At the r2SCAN meta-GGA level, cristobalite-type BPO4 (space group I-4, tetragonal) shows an elastic modulus C33 of 177.8 GPa, an elastic modulus C44 of 69.72 GPa, a ν (Hill average) of 0.118, an isotropic aggregate V_P of 7.377 km/s, a polycrystalline transverse sound velocity of 4.856 km/s and a Debye temperature derived from elastic moduli of 722.3 K.
At the HSE06@PBE level, Li2TaNbO6 (space group C2, monoclinic) (biaxial ε_∥ = -4.5%, (001) plane) shows a theoretical band gap of 5.29 eV.
At the r²SCAN+D3(BJ) level, In4Ga2P3As3 (space group Cm, monoclinic) shows a hole effective mass (harmonic mean over directions) of 0.120 m_e.
At the DFT (PBEsol) level, Cu2Al3 (space group P-3m1, trigonal) (biaxial ε_∥ = -0.8%, (0001) plane) shows a volume per atom of 14.4 Å3/atom.
At the MACE-MPA-0+D3(BJ) (machine-learned potential) level, MgAl2ZrO6 (space group P4/mmm, tetragonal) shows a volume per atom of 9.5 Å3/atom.
At the rev-vdW-DF2 level, ordered GeS1.5Se0.5 (space group P3m1, trigonal) shows a volume per atom of 20.6 Å3/atom.
At the PBE+U level, Gd2Ru12As7 (space group P-3, trigonal) shows a largest local spin magnetic moment μ_spin of 6.900 μ_B.
According to PET-OMAD-S (machine-learned potential), CoAl (space group P213) (remark: without LO-TO splitting) has a highest Γ-point phonon frequency of 413 cm-1.
At the DFT (PBE) level, CoFeNi2 (space group P4mm, tetragonal) (uniaxial [001] strain of +2%) shows a volume per atom of 11.2 Å3/atom.
According to DFT (PBE), HfZrTi2O8 (space group I-4m2, tetragonal) has a ΔH_f of -3.19 eV atom⁻¹.
In the lab, SiC (R3m) shows a volume of 10.33 Å³/atom (diffraction). At the r2SCAN meta-GGA level, SiC (space group Pmm2, orthorhombic) shows a volume per atom of 10.6 Å3/atom.
According to DFT (PBE), CoPt2Ni (space group Cm, monoclinic) (-1.5% strain along the [100] axis, no transverse cell relaxation) has a magnetic moment of 0.80 μB per atom.
According to DFT (PBE), Sm2Sc2Ni7Si2 (space group Pbam) has a lattice constant a of 6.689 Å, a cell length b of 15.74 Å and a c of 3.822 Å.
At the DFT (PBEsol) level, SnSi6C7 (space group R3m) shows an electron band mass of 0.41 m_e.
At the r2SCAN meta-GGA level, CuPd2AuSn2 (space group P-3m1, trigonal) (pressure: 2.5 GPa) shows a lattice constant a of 4.601 Å, a c of 5.505 Å, a density of 11.70 g/cm^3, a mean NN distance of 2.696 Å, a min. Sn–1NN distance of 2.668 Å and a maximum distance from Sn to its first-shell neighbors of 3.060 Å.
According to DFT (PBEsol), cubic SrSi2 has a frequency of the lowest Γ-point optical mode (negative values denote imaginary frequencies) of 62.38 cm-1.
According to r2SCAN meta-GGA, LiRh2As (space group Fm-3m, cubic) (pressure: 3 GPa) has a frequency of the lowest Γ-point optical mode (negative values denote imaginary frequencies) of 170.4 cm-1.
At the MACE-MPA-0 (machine-learned potential) level, MgGeNAs (space group P3m1, trigonal) shows a volume per atom of 18.2 Å3/atom.
According to DFT (PBEsol), Ti2AlN (space group P63/mmc) (-3% biaxial strain in the (0001) plane) has a volume per atom of 12.3 Å3/atom.
At the DFT (PBEsol) level, PtPdNi2 (space group C2/m, monoclinic) (uniaxial [100] strain of -2%) shows an electronic DOS in a window of about ±0.2 eV centered on the Fermi energy of 1.465 states/eV per atom, an average electron speed at the Fermi level of 2.575 10⁵ m/s, a spin polarization near the Fermi level of -66.02 %, a largest local spin magnetic moment μ_spin of 0.771 μ_B, a strain energy E_s of 5.013 meV per atom and a uniaxial stress (+ tensile, − compressive) of -6.401 GPa.
Experiment gives ZnS (P63mc) a = 3.82, c = 24.96 Å (8H). Experiment gives ZnS (phase not stated) a density of 4.06 g/cm³ (single crystal, synthetic). According to r2SCAN meta-GGA, 8H-ZnS (space group P63mc, hexagonal) has a lattice constant a of 3.809 Å, a c of 24.90 Å, a density of 4.138 g/cm^3, a mean NN distance of 2.332 Å, a min. Zn–1NN distance of 2.332 Å and a maximum distance from Zn to its first-shell neighbors of 2.338 Å.
According to DFT (PBE), BaCaSn2O6 (space group P4/mmm, tetragonal) has an electron band mass of 0.17 m_e.
According to MACE-MPA-0 (machine-learned potential), HfWO4 (space group P4/mmm, tetragonal) (uniaxial [001] strain of +1.5%) has a volume per atom of 10.9 Å3/atom.
At the DFT (PBEsol) level, WHf5Cr2N8 (space group Cm, monoclinic) (remark: not the ground state) shows a density of 12.53 g/cm^3, a mean NN distance of 2.161 Å, a lattice constant a of 10.22 Å, a cell length b of 6.003 Å, a c of 5.581 Å and an interaxial angle β in the conventional cell of 90.29 degrees.
According to PBE+U, Ba2EuSm4O9 (space group R3, rhombohedral) has a volume per atom of 18.1 Å3/atom.
At the rev-vdW-DF2 level, B2NP (space group P-6m2, hexagonal) (pressure: 4.5 GPa) shows an electron band mass of 0.10 m_e.
At the DFT (PBEsol) level, a 2D sheet of BiSb3Se2Te4 (+1.6% in-plane uniaxial strain perpendicular to the shortest lattice vector) shows a CBM depth below vacuum of 4.51 eV.
At the r²SCAN+rVV10 level, SnPBr (space group P3m1) (at 0.5 GPa) shows a lattice constant a of 3.866 Å, a c of 6.110 Å, a density of 4.821 g/cm^3, a mean NN distance of 2.679 Å, a min. P–1NN distance of 2.517 Å and a maximum distance from P to its first-shell neighbors of 2.517 Å.
At the DFT (PBE) level, Si2CO6 (space group C2) (-2% uniaxial strain along [010]) shows a hole effective mass (harmonic mean over directions) of 2.946 m_e, a strain energy E_s of 1.902 meV per atom and a uniaxial stress (+ tensile, − compressive) of -2.476 GPa.
As measured, GeHfO4 (I41/a) has a volume of 10.34 Å³/atom (diffraction). According to DFT (PBEsol), GeHfO4 (space group F-43m, cubic) has a volume per atom of 25.7 Å3/atom.
According to PW91, MgGeN2 (space group P3m1, trigonal) (uniaxial [0001] strain of -1.6%) has a volume per atom of 12.5 Å3/atom.
According to DFT (PBE), Ti2HfMoSi4 (space group Pmm2, orthorhombic) has a ΔH_f of -0.39 eV atom⁻¹.